Simulation summary

Bi2Te3 [R-3m, No. 166], biaxially strained by -0.75% in the (0001) plane by HSE06@PBE -> calculated direct gap Eg,dir 0.555 eV [observed: unstrained Bi2Te3 (R-3m): smallest direct gap 0.18 eV]
CoNiGeSi [Pmn21], on the lattice of NiPtGeSi by DFT (PBE) -> near-Fermi-level density of states (DOS, window half-width ≈ 0.2 eV) 0.433 states/eV per atom
AlBr3 [C2/m, No. 12] by PBE+D3(BJ) -> average of the 6 shortest interatomic distances from the Al site 2.509 Å
ordered GaTe0.5Se0.5 [P3m1, No. 156] by DFT (PBEsol) (remark: doubtful: the gap is so narrow that the bands may be inverted) -> direction-averaged hole mass mh (harmonic mean) 0.090 m_0
ordered Ca0.75Sr0.25 [Pm-3m, No. 221] by SCAN -> ΔHf 0.01 eV/atom
V2Sn3S8Se2 [P3m1, No. 156], biaxially strained by -3% in the (0001) plane by PBE+D3(BJ) -> volume 20.0 Å^3/atom
MgZn7S8 [Pm] by DFT (PBEsol) -> direction-averaged hole mass mh (harmonic mean) 0.450 m_0
vacancy-ordered double perovskite Cs2PtCl6 by PW91 -> calculated electronic band gap 1.98 eV [observed: optical gap 2.16 eV (powder)]
GaS [R3m, No. 160] by r2SCAN+D3(BJ) -> ρ_calc 3.945 g cm⁻³, average nearest-neighbor distance 2.326 Å, unit cell dimension a 3.577 Å, c lattice constant 23.20 Å, average of the 3 shortest interatomic distances from the S site 2.326 Å [observed: a = 3.601, c = 23.38 Å (3-layer polytype, powder, X-ray diffraction); GaS (hexagonal, P63/mmc): density 3.75 g/cm³]
MoWS6 [P4mm] by PET-OMAD-S (machine-learned potential) (remark: doubtful: it relaxed to a cell whose proportions differ from the given one's by over 8%) -> lowest ω_opt(Γ) (< 0 if imaginary) -92.09 cm⁻¹
LuGa2AlS6 [R3, No. 146] by r2SCAN meta-GGA -> direction-averaged hole mass mh (harmonic mean) 0.953 m_0
BaTa2V2O11 [R-3m, No. 166] by PBE+U -> volume 16.3 Å^3/atom
Pb2Ni2Te5 [P-3m1, No. 164] by DFT-LDA (remark: doubtful: it includes the strain energy of another functional's geometry) -> ΔHf -0.14 eV/atom
ScSbSeTe2, sheet, +1% biaxial strain in its plane by DFT (PBEsol) -> direction-averaged hole mass mh (harmonic mean) 0.206 m_0, energy relative to the unstrained structure 1.503 meV per atom, mean in-plane stress (σxx + σyy)/2 (negative in compression) 0.818 N/m
α-quartz SiO2 [P3_221, No. 154], biaxially strained by +3.6% in the (0001) plane by r2SCAN+D4 (remark: doubtful) -> direction-averaged hole mass mh (harmonic mean) 3.288 m_0
KCoSe2 [C2/c] by DFT (PBEsol) (remark: not the ground state) -> ρ_calc 4.448 g cm⁻³, average nearest-neighbor distance 2.518 Å, unit cell dimension a 6.964 Å, unit-cell edge length b 11.08 Å, c lattice constant 5.384 Å, β (conventional cell) 113.0 deg